Computed values

We ran SOGGA11 on chalcopyrite CuBSe2 (-1.5% biaxial strain parallel to (001)) and found that its calculated direct band gap is 1.149 eV.
We ran HSE on KNa2P [R3m] and found that its calculated direct band gap is 0.645 eV.
We ran r²SCAN on ZnPbSeTe [Cc] (with the lattice vectors of CdZnSeTe) and found that its calculated direct band gap is 1.322 eV.
In the lab, unstrained Hf3N4 (I-43d) shows a band gap of 2.05 eV (soft X-ray absorption and emission spectroscopy). When cubic Hf3N4 [I-43d] (-1.2% uniaxial strain along [111]) is calculated with HSE, the calculated direct band gap is 1.949 eV, the hole effective mass m_h* harmonically averaged over directions is 0.486 m₀, the strain energy is 1.560 meV atom⁻¹ and the uniaxial stress σ (positive in tension) is -3.935 GPa.
We ran HISS+SOC on Na4KCl5 [Immm] and found that its calculated direct band gap is 6.972 eV.
We ran r2SCAN50 on CaZnSiGeN4 [I-4] (-1% biaxial strain in the (001) plane) and found that its calculated direct band gap is 7.029 eV.
We ran HSE on ZnMg3N2O [P4/mmm] and found that its calculated direct band gap is 1.353 eV, its G_Hill is 70.08 GPa, its E_Hill is 178.3 GPa, its single-crystal elastic constant C11 is 278.0 GPa, its single-crystal elastic constant C12 is 18.07 GPa and its single-crystal elastic constant C13 is 65.68 GPa.
We ran GGA-PBEsol on GaCaAsO [P6_3mc] and found that its calculated direct band gap is 1.622 eV.